1. silver copper oxide (AgCu3O2) [R-3m]: PBE+U+D3(BJ) calculated direct band gap 0.292 eV
2. wurtzite GaP: HSE06@PBE calculated direct band gap 2.159 eV; vs experiment: GaP (P63mc): band gap 2.19 eV (nanostructure, film, 10 K, photoluminescence excitation)
3. BiAsSe2Te, atomically thin sheet, biaxially strained in plane by +2%: HSE03 calculated direct band gap 1.414 eV
4. InGaMgO4 [R3m], +1.2% shear strain between [1-100] and [0001]: r2SCAN meta-GGA calculated direct band gap 3.123 eV
5. scandium gallium aluminum nitride (ScGa4AlN6) [P3m1]: r2SCAN meta-GGA calculated direct band gap 2.618 eV
6. niobium oxide (Nb2O5) [Pbam], (001) plane strained biaxially by +1.5%: DFT (PBE) calculated direct band gap 2.571 eV; vs experiment: unstrained Nb2O5 (orthorhombic, Pbam): band gap 3.5 eV
7. BaPbO3 [Imma], started as C2/m: r2SCAN meta-GGA calculated direct band gap 0.409 eV
8. silver copper mercury iodide (AgCuHgI4) [P222], +2% (001) biaxial strain, out-of-plane dimension fixed: vdW-DF calculated direct band gap 0.751 eV
9. CdMg2ZnS3Se [Cm], +2.4% biaxial strain in the (001) plane, other dimensions held: PBE0@PBE calculated direct band gap 3.517 eV
10. InAlBN3 [P3m1]: HSE06@PBE calculated direct band gap 1.977 eV
11. 1T-SnSe2: HSE06 hybrid DFT calculated direct band gap 1.540 eV; vs experiment: smallest direct gap 1.62 eV (optical measurement)
12. lithium fluoride (LiF): r2SCAN+SOC calculated direct band gap 10.31 eV; vs experiment: band gap 13.7 eV (single crystal, direct)